[r²SCAN] weberite-type Ca₂Sb₂O₇: shear modulus = 96 GPa, Young's modulus = 240 GPa
[r²SCAN] Y4CoSe3 in P2/c: bulk modulus K = 69 GPa
[r²SCAN] ZrAuZn₄ in P6/mmm: heat of formation = -0.30 eV/atom
[r²SCAN] Ru15PtB24 in P3m1: bulk modulus K = 311 GPa
[HSE06] Ag₂ZnSiO₄ in I4̄: heat of formation = -1.51 eV/atom
[r²SCAN] Ta₂₄W₇Bi in Fm3̄m: D_calc = 17.21 g cm⁻³, energy above the lowest-energy combination of other phases = 63 meV atom⁻¹, cohesion energy = 7.78 eV/atom, total DOS at the Fermi energy = 0.91 per eV per atom
[r2SCAN+rVV10] EuZn₂Sb₂(101̄1) in P3̄m1: electron work function = 3.59 eV
[r²SCAN] Fe₂P₅O₁₆ in P2/c: net spin moment = 0.00 μB/atom
[DD-RSH-CAM with spin-orbit coupling] SrCd₂P₂ in P3̄m1: calculated VBM–CBM gap = 1.48 eV [experiment: band gap 1.29 eV (a direct gap, at 298 K, by photoluminescence, on a powder)]
[r2SCAN+rVV10] Y5InSe4 in I4/m: shear modulus = 44 GPa, Young's modulus = 111 GPa
[r2SCAN+rVV10] ZnAlAsS in R3m: D_calc = 3.93 g cm⁻³, energy above the lowest-energy combination of other phases = 4 meV atom⁻¹, cohesion energy = 3.68 eV/atom
[r2SCAN+rVV10] Ho₂ZnSb₄ in P4̄m2: minimum site-exchange energy of two unlike atoms = 2.01 eV